Simulation summary

## ClF·HF (P21, no. 4)
r2SCAN+D4 results
mass per unit volume: 1.66 g/cc
energy above the lowest-energy combination of other phases: 84 meV per atom

## BaSr2Te4 (Immm)
r2SCAN+rVV10 results
V/N: 39.3 Å³/atom

## NaBiO3 (Fd-3m)
DFT-HSE06 results
computed VBM–CBM gap: 1.32 eV
experimental value: NaBiO3 (R-3): band gap = 2.6 eV

## RbRa2Nb3O10 (Cmc21, no. 36)
DFT-HSE06 results
total magnetic moment per atom: 0.00 Bohr magnetons per atom

## Ba3Cr3N8 (P3m1, no. 156)
DFT-r2SCAN results
formation energy per atom: -0.63 eV atom⁻¹

## KH2PO4 (Fdd2)
DFT-HSE06 results
computed VBM–CBM gap: 7.25 eV
experimental value: KH2PO4 (tetragonal paraelectric, I-42d): band gap = 7.6 eV

## RbLu2TaO6 (P21/m, no. 11)
DFT-HSE06 results
computed direct gap Eg^dir: 4.66 eV

## BaPtC2 (P4/mmm, no. 123)
DFT-r2SCAN results
V/N: 22.6 Å³/atom

## La(OH)Se·2H2O (Amm2, no. 38)
r2SCAN+rVV10 results
V/N: 12.1 Å³/atom

## Cs3CoI5 (P63mc, no. 186)
DFT-PBE results
total magnetic moment per atom: 0.00 Bohr magnetons per atom

## LiAuS (Fddd, no. 70)
DFT-HSE06 results
computed direct gap Eg^dir: 2.09 eV
bandgap calculated with spin–orbit coupling (SOC): 1.76 eV

## Na3FeF6 (P21/c)
r2SCAN+U results
maximum altermagnetic spin splitting: 0.02 eV
average altermagnetic spin splitting: 0.006 eV
energy by which the lowest altermagnetic ordering is favored over its best non-AM competitor: 0.0 meV per magnetic atom